Computed values

| compound | symmetry | functional | remark | result | measured |
|---|---|---|---|---|---|
| RuNiCo3 | I4mm, no. 107 | PET-OMat-S (machine-learned potential) | - | elastic constant C11 147.5 GPa; elastic constant C12 215.1 GPa; elastic constant C13 173.3 GPa; elastic constant C33 259.0 GPa; elastic constant C44 125.7 GPa | - |
| Ta3Sn | Pm-3m, no. 221 | WC | doubtful: the cell is unstable against strain in DFT | elastic constant C11 168.7 GPa; elastic constant C12 198.9 GPa; elastic constant C44 96.85 GPa | - |
| PbZnS2 | P3m1, no. 156 | PET-OMat-S (machine-learned potential) | - | elastic constant C11 65.97 GPa; elastic constant C12 26.67 GPa; elastic constant C13 19.00 GPa; elastic constant C33 46.72 GPa; elastic constant C44 -12.61 GPa | - |
| Pt | Fm-3m | GFN1-xTB (tight binding) | - | elastic constant C11 197.9 GPa; elastic constant C12 190.9 GPa; elastic constant C44 -22.99 GPa | C11 = 348.7 GPa (single crystal, 300 K, inelastic X-ray scattering), C12 = 254 GPa (fcc), C44 = 76.5 GPa (single crystal, 300 K) |